First-principles data

| Crystal | Symmetry | Case | Theory | Workfunction [eV] | measured |
|---|---|---|---|---|---|
| Ta2NbTe6 | C2/m | (010) surface, 5.4 Å film | r2SCAN | 5.24 | - |
| W | - | (110) surface, t_film = 11.2 Å | PBEsol | 4.86 | work function = 5.22 eV (bcc, (110) face) |
| tetragonal YPtCd | I4mm | (110) surface, t_film = 7.8 Å | PBEsol | 3.89 | - |
| monoclinic Zr4CN3 | C2/m | (010) surface, t_film = 4.9 Å | PBEsol | 3.12 | - |
| rhombohedral Bi | R-3m | (11-20) surface, 9.2 Å film | LDA | 4.13 | Bi (rhombohedral, R-3m): work function = 4.34 eV |
| orthorhombic Ru2CoNi3Al6 | Cmmm | (010) surface, t_film = 12.5 Å | PBEsol | 4.80 | - |
| monoclinic WP2 | C2/m | (100) surface, t_film = 7.4 Å | PBE | 4.87 | - |
| VSe2 | - | point defect Br_Se in a sheet, dopant: Br, 4.17% | PBE | 4.92 | - |
| rhombohedral LiGeSi | R3m | (11-20) surface, t_film = 11.6 Å | RPBE+D3 | 4.09 | - |
| orthorhombic PtPdSi2 | Pmc2_1 | (010) surface, t_film = 6.1 Å | PBE | 4.89 | - |
| bcc Ta | - | (110) surface, t_film = 7.0 Å | PBE | 4.33 | work function = 4.8 eV (bcc, (110) face) |
| alpha-Ti3O5 | - | (001) surface, t_film = 9.7 Å | PBE | 2.92 | - |
| Ge6SiC | P3m1 | (11-20) surface, 5.8 Å film | PBE | 4.69 | - |
| monoclinic Ti2SiGe | C2/m | (100) surface, t_film = 11.1 Å | WC | 3.71 | - |
| rock-salt HfC | Fm-3m | (001) surface, 11.6 Å film | PBEsol | 4.28 | HfC (Fm-3m): work function = 3.4 eV |
| rhombohedral PtTe | R-3m | freestanding sheet, 2-layer | rev-vdW-DF2 | 4.82 | - |